First-principles data

| crystal | symmetry | system | functional | remark | result | lab value |
|---|---|---|---|---|---|---|
| NaCaClBr2 | Cmcm | - | DFT-r2SCAN | - | hole eff. mass (directional harmonic avg.) 1.422 m_0; highest zone-center phonon frequency of the computed cell 235.5 cm^-1 | - |
| SnAs3 | Pmm2 | - | DFT-PBEsol | - | formation energy from the elements 0.00 eV atom⁻¹ | - |
| tetragonal Nb3Au2 | I4/mmm | - | DFT (LDA) | - | cell volume per atom 17.1 Å^3/atom | volume = 17.34 Å³/atom (diffraction) |
| rhombohedral CaYSeS | R3m | +2.4% shear strain between [0001] and [1-100] | optPBE-vdW | - | N(E) within ~0.2 eV of EF 0.374 states/eV per atom; mean Fermi speed 5.857 10⁵ m/s; energy difference ΔE with respect to the unstrained lattice 2.492 meV per atom; shearing stress (τ) 1.418 GPa | - |
| orthorhombic SrCa2O3 | Immm | - | r²SCAN+D4 | - | calculated band gap 3.41 eV | - |
| monoclinic SrCa5O6 | C2/m | - | SevenNet-0 (machine-learned potential) | - | cell volume per atom 14.7 Å^3/atom | - |
| NiAs-type CrSe | - | - | r²SCAN+SOC | not the ground state | magnetic moment per atom 2.00 μB/atom | - |
| InGaS2 | P21/m | - | r²SCAN+D3(BJ) | doubtful: it includes the strain energy of another functional's geometry | formation energy from the elements -0.64 eV atom⁻¹ | - |